Calculated properties

formula	space group	case	theory	remark	result	experiment
TiLuO3Cl	C2/m	-	DFT-PBE	-	minimum distance between any two atoms 1.847 Å	-
AuIrMo6	Pm-3	In_Au, 1 in 4	SevenNet-l3i5 (machine-learned potential)	-	substitution energy E_sub 0.03 eV	-
L12 AuPd3	Pm-3m	v_Au^{0}, 32-atom cell	DFT-r2SCAN	-	mean outward NN displacement Δr around the defect -0.057 Å; largest displacement magnitude among host-lattice atoms 0.057 Å	-
Zn2MgO3	P1	v_Zn^{0} (site 1 of 4), 24-atom cell	PBE+D3(BJ)	-	net spin magnetic moment per cell 2 μ_B; maximum local spin moment 0.443 μ_B	-
Al6NbTi	Cmmm	Nb_Ti^{0}, 48-atom cell, from the pure elements	PET-MAD-S 1.6 (machine-learned potential)	-	E_form -0.16 eV	-
Co2NiS4	Fd-3m	-	DFT (LDA)	-	near-Fermi-level density of states (DOS, window half-width ≈ 0.4 eV) 0.489 states/eV per atom	-
SnHfS4	P3m1	In_Hf, 1 in 4	r²SCAN+rVV10	doubtful: it includes the strain energy of another functional's geometry	substitution energy E_sub 4.97 eV	-
GaIn3N4	P3m1	v_In^{0} (site 2 of 3), 32-atom cell	DFT-PBE	-	net spin magnetic moment per cell 2.975 μ_B; maximum local spin moment 0.559 μ_B	-
Si2GeN4	P21/m	-	DFT-r2SCAN	-	computed largest spacing between adjacent energy levels near the Fermi level 4.007 eV; computed ε(lowest unoccupied) − ε(highest occupied) 4.007 eV	-
As2Se3	P21/c	sheet, 2 layers	HSEsol	-	computed energy band gap 1.78 eV	bulk As2Se3 (P21/c): band gap 2.1 eV (crystalline)
MnZnSe2	P-3m1	-	DFT-PBEsol	-	a 3.758 Å; c 6.104 Å; crystal density 6.188 g/cm³; average nearest-neighbour interatomic distance 2.648 Å; minimum distance between any two atoms 2.643 Å	Zn0.5Mn0.5Se (alloy, wurtzite, P63mc): density 4.7869 g/cm³ (X-ray density, X-ray diffraction)
InAlSc2N4	Cmmm	-	SevenNet-l3i5 (machine-learned potential)	-	formation energy from the elements -1.13 eV atom⁻¹	-
Ga2AlScO6	R3	-	DFT-PBEsol	-	crystal density 5.187 g/cm³; average nearest-neighbour interatomic distance 1.924 Å; mean bond length at the Al site for 6-fold coordination 1.937 Å; mean bond length at the Sc site for 6-fold coordination 2.106 Å	-
cubic SrF2	Fm-3m	(311) surface, 10.4 Å film	WC	-	conduction band minimum below the vacuum level 0.77 eV	-
TiSnS2Te2	P3m1	P substituting for S (next to 3 Sn), 1 in 8	r²SCAN+D3(BJ)	-	substitution energy E_sub 1.16 eV	-
GeSi3O8	Cmmm	N_O (site 3 of 3), 1 in 32	r²SCAN+D3(BJ)-ATM	-	substitution energy E_sub 4.66 eV	-
ZnCdO2	Cm	-	DFT-r2SCAN	-	computed energy band gap 0.46 eV	-
gamma-GaSe	R3m	-	HSE06@PBE	-	computed energy band gap 1.70 eV	band gap 2.0 eV
B4C2TeSe	-	free-standing 2D crystal	PET-OMat-S (machine-learned potential)	doubtful: the cell and its end members may not have kept one structure	mixing energy relative to isostructural B2CTe and B2CSe sheets -8.657 meV/atom	-
LiGeSi	R3m	(11-20) surface, 7.7 Å film	DFT-PBE	-	near-Fermi-level density of states (DOS, window half-width ≈ 0.2 eV) 0.221 states/eV per atom	-
NaNO2	Imm2	Zr substituting for Na, 1 in 8	DFT-r2SCAN	-	net spin magnetic moment per cell 3 μ_B; maximum local spin moment 0.305 μ_B	-
V2NbTaO10	Pm	Va_V^{0} (4-fold site), 28-atom cell	DFT-PBE	-	computed largest spacing between adjacent energy levels near the Fermi level 1.364 eV; computed ε(lowest unoccupied) − ε(highest occupied) 0.405 eV	-
Ti4PbSnBa2O12	Amm2	-	rSCAN	doubtful: it includes the strain energy of another functional's geometry	energy relative to the composition-weighted average of BaPbTi2O6 and BaSnTi2O6 in their I4mm forms -2.273 meV/atom	-
TiVO4	Cmmm	(010) surface, 6.6 Å film	DFT-PBE	-	magnetic moment per atom 0.17 μ_B/atom	-